crystal, symmetry, case, theory, remark, result, measured
TiV2CrN4, R3m, -, PBEsol, -, formation energy -1.19 eV atom⁻¹, -
Co3Zn2Sn, P-3m1, -, PET-OMat-S (machine-learned potential), without LO-TO splitting, highest-frequency Γ mode without LO–TO splitting 252 1/cm, -
cubic perovskite PuBaO3, -, -, PBEsol+SOC, -, largest on-site spin moment 3.697 μB; magnitude of the largest atomic orbital magnetic moment 1.952 μB, -
Ti4Mn3Rh, P4/mmm, -3% uniaxial strain along [110], PBEsol, -, DOS near EF (about ±0.2 eV) 0.821 states/eV per atom; E_strained − E_unstrained 7.109 meV per atom; uniaxial normal stress (compression negative) -5.782 GPa, -
Ta-Nb-Co-Al compound TaNb2Co2Al7, Cm, -, MS2, -, calculated energy gap 0.00 eV, -
Au2AgPSe4, I-42m, -, vdW-DF3-opt1, -, formation energy 0.07 eV atom⁻¹, -
Ti-Co-Pt-Al compound TiCoPtAl, I-4m2, -, PBEsol, -, θD^el 387.9 K, -
vacancy-ordered double perovskite Cs2TeBr6, Fm-3m, -, MS-PBEl, -, volume per atom 43.4 Å3/atom, volume = 35.71 Å³/atom (diffraction)
Ti2CoPd3Ge3 (titanium cobalt palladium germanide), Amm2, -, PBEsol, -, DOS near EF (about ±0.2 eV) 0.831 states/eV per atom; spin polarization near the Fermi level 8.78 %; largest on-site spin moment 1.050 μB, -
Cu2MnZrS4 (copper manganese zirconium sulfide), Fmm2, -, r²SCAN, -, formation energy -1.02 eV atom⁻¹, -
AlIn6As6P, R3m, "-3% biaxial strain in the (0001) plane, other dimensions held", r²SCAN, -, calculated min. direct gap 0.573 eV, -
Be2Zn5S5Se2, R3m, -, PBEsol, -, volume per atom 18.7 Å3/atom, -
C21H12OTe2, P2/c, -, r²SCAN+rVV10, -, direction-averaged hole mass mh (harmonic mean) 1.053 m0, -
Ta4Ni, I4/m, -, r²SCAN+rVV10, -, volume per atom 16.5 Å3/atom, -
C6N12O16, P21/c, at 3 GPa, HSE06+D3, -, volume per atom 10.5 Å3/atom, "C6N12O16 (P21/c) at ambient pressure: volume = 12.14 Å³/atom (298 K, diffraction)"
Ba4O2TeSe, Amm2, -, SG4, -, volume per atom 30.7 Å3/atom, -
YScSe (yttrium scandium selenide), P4/nmm, -, PET-MAD-S 1.6 (machine-learned potential), -, K0 70 GPa, -
Ru-Ag-Cu compound Ru2AgCu3, Amm2, +1.5% uniaxial strain along [001], HISS, -, volume per atom 13.6 Å3/atom, -
SnPtS4, Pma2, -, PET-OMat-S (machine-learned potential), -, transverse wave speed cT in a polycrystalline solid 2.245 km s⁻¹; θD^el 261.4 K, -
TaAl2C2, P63/mmc, -, PET-OMat-S (machine-learned potential), -, formation energy -0.16 eV atom⁻¹, -
Au3PSe4, I-42m, -, PBEsol, without LO-TO splitting, highest-frequency Γ mode without LO–TO splitting 314 1/cm, -
Co-Ag-Sn compound CoAg2Sn4, C2/m, -, PBEsol, -, DOS near EF (about ±0.2 eV) 0.367 states/eV per atom; Voigt–Reuss–Hill shear modulus 39.74 GPa; E_Hill 103.4 GPa; isotropic Poisson ratio (VRH) 0.301; polycrystalline longitudinal sound velocity 4.018 km s⁻¹; transverse wave speed cT in a polycrystalline solid 2.143 km s⁻¹, -
Hf2TaV3C4 (hafnium tantalum vanadium carbide), P-3m1, -, WC, -, magnetization M 0.20 μB per atom, -
Al-Co compound Al3Co, Immm, -, MACE-MPA-0 (machine-learned potential), -, softest optical mode frequency at q = 0 (negative if unstable) 147.6 1/cm, -